rhombohedral Mg2SSe(10-17) in R-3m, no. 166 was studied in r²SCAN+rVV10, where its surface energy equals 0.68 J/m².

Within hybrid DFT (HSE06), r-BN in R3m, no. 160 is found to have a calculated band gap of 5.44 eV. In the lab, it shows an optical gap of 5.95 eV (3-layer polytype, 8 K, micro-photoluminescence).

Within DFT-PBEsol, rhombohedral Re2TaTi(11-20) in R-3m, no. 166 is found to have a work function of 4.77 eV.

Within hybrid DFT (HSE06), MgCdGe2As4 in I-4 is found to have a calculated band gap of 1.11 eV.

orthorhombic AlO4V in Cmm2, no. 35 was studied in r²SCAN+U, where its net magnetic moment equals 0.00 μB per atom.

tetragonal CdGeRb2Te4(110) in I-42m, no. 121 was studied in r²SCAN+rVV10, where its ionization potential equals 3.30 eV.

tetragonal GdH2O2Y in P4/nmm, no. 129 was studied in DFT (r2SCAN) (remark: without scattering by spins), where its lattice thermal conductivity along a at 300 K by the Boltzmann equation in r2SCAN equals 14.78 W/(m K), its lattice thermal conductivity along b at 300 K by the Boltzmann equation in r2SCAN equals 14.78 W/(m K), its lattice thermal conductivity along c at 300 K by the Boltzmann equation in r2SCAN equals 12.26 W/(m K), its mean lattice thermal conductivity with one isotope of each element at 300 K by the Boltzmann equation in r2SCAN equals 14.11 W/(m K) and its lattice thermal conductivity in its best direction at 300 K by the Boltzmann equation in r2SCAN equals 14.78 W/(m K).

Within Boltzmann equation in PBEsol, tetragonal HgTe2Zn in I-42d, no. 122 (temperature: 300) is found to have a mean lattice thermal conductivity at 300 K by the Boltzmann equation in PBEsol of 1.62 W/(m K), a lattice thermal conductivity in its worst direction at 300 K by the Boltzmann equation in PBEsol of 1.58 W/(m K), a ratio of the best direction's lattice thermal conductivity to the worst's at 300 K by the Boltzmann equation in PBEsol of 1.08, a mean width of the phonons, as a share of their frequency, at 300 K by the Boltzmann equation in PBEsol of 3.10 % and a share of the lattice thermal conductivity that is tunnelling between modes at 300 K by the Boltzmann equation in PBEsol of 5.00 %.